* MgCu2SiSSe3 (Cm), -0.8% biaxial strain in the (001) plane: r2SCAN hole conductivity effective mass (directional harmonic mean) 0.517 m_0, strain energy Es 0.697 meV atom⁻¹, mean in-plane normal stress in the tension-positive convention -0.674 GPa
* SbN9 (R-3): HSE06+D3 (remark: doubtful) hole conductivity effective mass (directional harmonic mean) 1.522 m_0
* AsSeI (C2/m): rVV10 average volume per atom 30.8 Å3/atom [experiment: AsSeI (P21/c): volume = 30.09 Å³/atom (diffraction)]
* Sn3Se4 (C2/m): r2SCAN unit-cell edge length a 15.50 Å, cell length b 4.029 Å, lattice constant c 6.997 Å, crystallographic density Dx 5.688 g/cm³, average distance from each atom to its closest neighbor 2.816 Å, lattice parameter β (conventional cell) 116.1 deg
* Li2AgSb (Amm2): PBEsol density of states within about 0.2 eV of the Fermi energy 0.350 states/eV per atom, average band velocity magnitude at EF 3.700 10⁵ m/s
* ZnMg2S2Se (C2): PET-OMAD-S (machine-learned potential) bulk modulus 69 GPa
* Mg2GeO4 (Cmc21), on the lattice of Mg2SiO4: PBEsol computed band gap 4.00 eV [experiment: Mg2GeO4 (spinel, Fd-3m): optical gap = 5.1 eV (film, spectroscopic ellipsometry)]
* Sb2Se3 (R-3c): WC (remark: doubtful: it includes the strain energy of another functional's geometry) formation energy -0.15 eV per atom [experiment: Sb2Se3 (Pnma): formation enthalpy = -127.7 kJ/mol (298 K)]
* LaPd4Al3 (C2/m): HSE06 density of states within about 0.2 eV of the Fermi energy 0.376 states/eV per atom
* MgNi2Te3 (P6322), -0.8% biaxial strain in the (0001) plane: WC density of states within about 0.4 eV of the Fermi energy 0.641 states/eV per atom
* Pt7Pb (Fm-3m), +1% biaxial strain in the (110) plane: SevenNet-0 (machine-learned potential) strain energy Es 1.647 meV atom⁻¹, mean in-plane normal stress in the tension-positive convention 1.629 GPa
* Al9Ga3N2 (P-3m1): r2SCAN computed band gap 0.00 eV